Compound; Space group; Case; experiment; Theory; Remark; Result
L12 TiPd₃; -; -; -; DFT (PBEsol); -; "Fermi velocity averaged over the Fermi surface 2.593 10⁵ m/s; Drude plasma energy ħω_p averaged over directions 2.626 eV; direction-averaged resistivity scaling figure of merit (ρ_0λ) 31.73 10⁻¹⁶ Ω m²"
zinc-blende AlAs; F-43m; at 0.5 GPa; AlAs (zincblende, F-43m) at ambient pressure: a = 5.661 Å (298 K), density = 3.76 g/cm³; DFT (PBEsol); -; "lattice constant a 5.668 angstrom; mass per unit volume 3.716 g/cm^3; average nearest-neighbor distance ⟨d_NN⟩ 2.454 angstrom; shortest As nearest-neighbour distance 2.454 angstrom; distance from arsenic to the furthest atom in its first coordination sphere 2.454 angstrom; volumetric change -0.676 %"
K₂Li₂TeS; Imma, #74; -; -; DFT (PBEsol); -; "shear modulus (VRH average) 13.73 GPa; modulus of elasticity (Hill average) 34.09 GPa; maximum zone-centre vibrational frequency of the computational cell 376.7 1/cm; KLiTe–KLiS mixing energy (P4/nmm endmembers as reference) 28.65 meV atom⁻¹; Poisson's ratio ν_H in the Hill approximation 0.242; isotropic aggregate V_P 3.832 km/s"
zinc-blende InP; F-43m; -3% uniaxial strain along [001]; unstrained InP (F-43m): band gap = 1.34 eV (298 K); HSE06 hybrid DFT; -; computed min. direct gap 1.404 eV
TaWMoAs₃; P3m1, #156; -; -; r2SCAN meta-GGA; -; "product of resistivity and electron mean free path in the ab plane 15.86 10⁻¹⁶ Ω m²; ρ_0λ along c 10.65 10⁻¹⁶ Ω m²; Poisson's ratio ν_H in the Hill approximation 0.258; isotropic aggregate V_P 5.502 km/s; transverse sound velocity v_t of the polycrystalline aggregate 3.140 km/s; Θ_D (elastic) 407.7 K"
GaInN₂; P3m1, #156; -; -; DFT (PBEsol); -; "single-crystal elastic constant C33 309.4 GPa; single-crystal elastic constant C44 59.87 GPa; Poisson's ratio ν_H in the Hill approximation 0.301; Vickers hardness H_V from an empirical formula 10.77 GPa; isotropic aggregate V_P 6.160 km/s; transverse sound velocity v_t of the polycrystalline aggregate 3.285 km/s"
Ta₂VMoC₂; P3m1, #156; -; -; DFT (PBEsol); without LO-TO splitting; highest phonon wavenumber at q = 0 (without LO–TO splitting) 689 1/cm
defect chalcopyrite CdGa2S4; I-4; at 1.5 GPa; -; PET-OMAD-S (machine-learned potential); -; bulk modulus B 46 GPa
Au₂CuIn; P3m1, #156; -; -; DFT (PBEsol); -; bulk modulus B 122 GPa
CdHgSeTe; P3m1, #156; -; -; DFT-LDA; -; "single-crystal elastic constant C44 10.06 GPa; Poisson's ratio ν_H in the Hill approximation 0.396; isotropic aggregate V_P 3.171 km/s; transverse sound velocity v_t of the polycrystalline aggregate 1.316 km/s; Θ_D (elastic) 141.6 K"
C54 TiSi₂; -; -; volume = 14.14 Å³/atom (diffraction); BLYP; -; cell volume per atom 15.0 Å³/atom
GaAlP2; P3m1; -; -; DFT (PBEsol); -; "single-crystal elastic constant C33 180.6 GPa; single-crystal elastic constant C44 38.59 GPa; Poisson's ratio ν_H in the Hill approximation 0.265; Vickers hardness H_V from an empirical formula 7.218 GPa; isotropic aggregate V_P 6.783 km/s; transverse sound velocity v_t of the polycrystalline aggregate 3.838 km/s"
α-BeSO₄; -; biaxial ε_∥ = -1%, (001) plane; -; HSE06@PBE; -; computed energy band gap 9.05 eV
Ta₂NbRu₃; P4/mmm, #123; -; -; DFT (PBE); -; electronic density of states near the Fermi level (within about 0.2 eV) 0.743 states/eV per atom
BaGaGeH; P3m1, #156; -; -; DFT-LDA; doubtful: the gap is so narrow that the bands may be crossed or inverted; computed energy band gap 0.13 eV
MgGeO₃; R3̄c, #167; -; MgGeO3 (phase not stated): formation enthalpy = -1208.3 kJ/mol (298 K); r2SCAN meta-GGA; -; heat of formation -2.18 eV atom⁻¹
Nb2MoB6; R-3m; -; -; DFT (PBE); -; "electronic density of states near the Fermi level (within about 0.4 eV) 0.411 states/eV per atom; shear modulus (VRH average) 188.7 GPa; modulus of elasticity (Hill average) 465.1 GPa; maximum zone-centre vibrational frequency of the computational cell 819.8 1/cm; NbB₂–MoB₂ mixing energy (P6/mmm endmembers as reference) 4.260 meV atom⁻¹; Poisson's ratio ν_H in the Hill approximation 0.232"
rocksalt BaTe; -; -; -; GW (G0W0@LDA); -; computed min. direct gap 2.762 eV
rock-salt CaTe; Fm-3m; at 1 GPa; CaTe (Fm-3m) at ambient pressure: optical gap = 4.1 eV; GW (G0W0@PBE); -; computed energy band gap 2.65 eV
Ru2RhPt; I4/mmm; -; -; DFT (PBEsol); -; "lattice constant a 3.783 angstrom; c-axis length 7.693 angstrom; mass per unit volume 15.09 g/cm^3; average nearest-neighbor distance ⟨d_NN⟩ 2.675 angstrom"
lime (CaO); -; uniaxial strain ∥ [001]: -1.5%; unstrained CaO (NaCl structure, Fm-3m): smallest direct gap = 6.88 eV (2 K, at X); HSE06@PBE; -; computed min. direct gap 5.998 eV
Li₂PdAl; F4̄3m, #216; -; -; DFT (PBEsol); -; "single-crystal elastic constant C44 54.48 GPa; Poisson's ratio ν_H in the Hill approximation 0.304; isotropic aggregate V_P 5.182 km/s; transverse sound velocity v_t of the polycrystalline aggregate 2.749 km/s; Θ_D (elastic) 381.9 K"
NiB; Cmcm, #63; +3% biaxial strain in (001), no Poisson relaxation; -; PET-MAD-S 1.6 (machine-learned potential); -; wavenumber of the lowest-lying optical phonon at the Brillouin zone centre (negative if imaginary) 157.7 1/cm
SiB₆; Pm3̄m, #221; -; volume = 10.06 Å³/atom (diffraction); AM05; -; cell volume per atom 9.9 Å³/atom
scheelite HfGeO₄; -; -; volume = 10.34 Å³/atom (diffraction); DFT (PBEsol); -; cell volume per atom 10.2 Å³/atom
Zr₂CN; P4/mmm, #123; -; -; DFT-LDA; -; bulk modulus B 266 GPa
marcasite FeS₂; -; under 5 GPa; -; PBE0; doubtful: the step to a band edge, which was taken from another method's bands, may not hold here; computed energy band gap 2.83 eV
ScGaAl₂N₄; I4̄, #82; -; -; PET-OMat-S (machine-learned potential); without LO-TO splitting; highest phonon wavenumber at q = 0 (without LO–TO splitting) 662 1/cm
rock-salt CsCl; Fm-3m; -; "CsCl (CsCl structure, Pm-3m): Young's modulus = 25.17 GPa (polycrystal, 298 K, Voigt-Reuss-Hill average of single-crystal constants, from single-crystal elastic constants); CsCl (cubic, Pm-3m): shear modulus = 10 GPa (polycrystal, 293 K)"; DFT (PBEsol); -; "shear modulus (VRH average) 6.70 GPa; modulus of elasticity (Hill average) 17.47 GPa; single-crystal elastic constant C11 34.25 GPa; single-crystal elastic constant C12 5.05 GPa; single-crystal elastic constant C44 3.74 GPa"
BaHgO2; R-3m; -; -; DFT (PBEsol); -; wavenumber of the lowest-lying optical phonon at the Brillouin zone centre (negative if imaginary) 78.04 1/cm
TiHfC₂; P4/mmm, #123; -; -; PET-OMat-S (machine-learned potential); -; wavenumber of the lowest-lying optical phonon at the Brillouin zone centre (negative if imaginary) 213.4 1/cm
BN; Fmm2; -1% biaxial strain in the (010) plane; BN (hexagonal layered, P63/mmc): smallest direct gap = 6.36 eV (film, 300 K, photocurrent excitation spectroscopy); HSE06 hybrid DFT; -; computed min. direct gap 5.990 eV